According to DFT (r2SCAN), Hg2PbSn (space group #65) has a DOS near E_F (about ±0.4 eV) of 0.408 states/eV per atom. According to hybrid DFT (HSE06), a sheet of Nb4SiTe4 (space group #55) (2 layers thick) (remark: doubtful: the step to a band edge, which was taken from another method's bands, may not hold here) has an E_vac − E_VBM of 5.09 eV. According to r2SCAN+D3(BJ), PtSeTe (space group #156) has a DOS near E_F (about ±0.4 eV) of 0.285 states/eV per atom. According to DFT-PBE, a substitutional Cl impurity at the O site (Cl_O) (next to 2 Si and 1 Zn) in ZnSiO3 (zinc metasilicate) (space group #12) (1 in every 18 substituted) has a substitution energy E_sub of 4.38 eV. According to DFT-PBE, ordered Ga0.5Al0.5BN2(010) surface (space group #8) (slab thickness = 5.7 Å) has a CBM depth below vacuum of 2.88 eV. According to DFT (LDA), GeSb2Se4 (space group #160) (remark: doubtful: the gap is so narrow that the bands may be inverted) has an electron effective mass m* of 0.14 m0. According to DFT-PBE, the neutral O self-interstitial (O_i) in rutile-type iridium dioxide (24-atom supercell, O-rich conditions) (remark: doubtful: it includes the strain energy of another functional's geometry) has an E_form of 3.69 eV. At the DFT-PBEsol level, neutral antisite Na on the Sb sublattice (Na_Sb) in NaSb2 (space group #227) (48-atom supercell, Sb-rich conditions) (remark: doubtful: the cell's symmetry or starting geometry may have kept it from a lower structure) shows an E_form of 0.22 eV. According to DFT (r2SCAN), a sheet of AlB3P4 has a CBM depth below vacuum of 3.71 eV. At the DFT-PBE level, a substitutional Al impurity at the Sn site (Al_Sn) (site 1 of 2) in ordered Mg0.5Cd0.5SnO3 (space group #146) (with 25% aluminum) shows a M_tot per cell of 0.997 μB and a maximum local spin moment of 0.080 μB. At the PBE+D3(BJ) level, ordered W0.5Mo0.5S1.25Te0.75 (space group #8) shows an average volume per atom of 20.8 Å^3/atom. According to DFT-PBE, a (111) film of Rh (metallic rhodium) (thickness ≈ 9 Å, Pt substituted for the outermost Rh) has an average nearest-neighbor distance ⟨d_NN⟩ of 2.674 Å, a thickness excluding van der Waals radii of 6.754 Å and a distance from a substituted site to the nearest host atom in the film of 2.792 Å. According to DFT-PBEsol, a neutral Sc vacancy (site 1 of 3) in Sc6InN7 (space group C2/m) (28-atom cell) has a mean radial displacement of the defect's first coordination shell (positive outward) of 0.147 Å and a largest displacement of a host atom of 0.155 Å. According to DFT-PBEsol, a substitutional Zr impurity at the Ti site (Zr_Ti) (site 2 of 2) in CoIn2N2Ti5 (space group #139) (with 20% zirconium) (remark: not the ground state) has a DOS near E_F (about ±0.4 eV) of 0.933 states/eV per atom, a spin polarization P close to the Fermi level of -8.86 %, a M_tot per cell of 1.072 μB and a maximum local spin moment of 0.630 μB. At the DFT-PBEsol level, the neutral Al self-interstitial (Al_i) in ordered In0.5Ga0.25Al0.25N (space group #6) (32-atom supercell) shows a largest displacement of a host atom of 0.973 Å. At the DFT (LDA) level, Ni2S2Tl(101) surface (space group #139) (slab thickness = 3.6 Å) shows an E_vac − E_F of 4.72 eV. At the r2SCAN+D3(BJ) level, a substitutional Bi impurity at the Sn site (Bi_Sn) (next to 3 S and 3 Se) in S3Se3Sn2Ti (space group #156) (with 25% bismuth) shows an a of 3.675 Å, a c-axis lattice parameter of 18.11 Å, a mean dopant–neighbour distance over the 6 closest atoms of 2.756 Å and a lattice volume change on a per-atom basis of 1.359 %. According to DFT-PBEsol, a substitutional Mo impurity at the Hf site (Mo_Hf) in HfAl3 (hafnium trialuminide) (space group #12) (1 in every 8 substituted) has a DOS near E_F (about ±0.4 eV) of 0.332 states/eV per atom. According to DFT-PBE, a substitutional Ta impurity at the Mo site (Ta_Mo) in ordered W0.5Mo0.5O3 (space group #129) (1 in every 4 substituted) has a substitution energy E_sub of -1.40 eV. At the hybrid DFT (HSE06) level, a sheet of Sb2SeTe2 (space group R-3m) (3 layers) shows a calculated band gap of 0.61 eV. In experiments on bulk Sb2SeTe2 (alloy, R-3m), the band gap is 0.38 eV (4.2 K, infrared transmission). At the DFT-PBE level, ordered Sn0.5Si2.5C(010) surface (space group #8) (slab thickness = 5.4 Å) shows an average nearest-neighbor distance ⟨d_NN⟩ of 2.019 Å, a separation of the film's two opposite outermost atomic planes of 4.592 Å and a minimum interatomic distance of 1.781 Å. At the vdW-DF-cx level, a substitutional Ge impurity at the In site (Ge_In) in GaInO6Zn3 (space group #160) (1 in every 4 substituted) (remark: doubtful: it includes the strain energy of another functional's geometry) shows a substitution energy E_sub of 1.13 eV. According to DFT (r2SCAN), the neutral Sn vacancy (V_Sn) (site 1 of 2) in Ge2Sn (space group #156) (24-atom supercell, Sn-rich conditions) has an E_form of 2.80 eV. According to HSE06@PBE, ordered Sb2Se1.5Te1.5 (space group #2) (remark: doubtful: the step to a band edge, which was taken from another method's bands, may not hold here) has a calculated E_LUMO − E_HOMO of 0.000 eV.